Calculated properties

According to r²SCAN, YPb₂ [Cmcm] ((100) plane strained biaxially by +1.5%) has a V/N of 29 Å^3/atom. Experiment gives unstrained YPb2 (Cmcm) a volume of 27.77 Å³/atom (diffraction).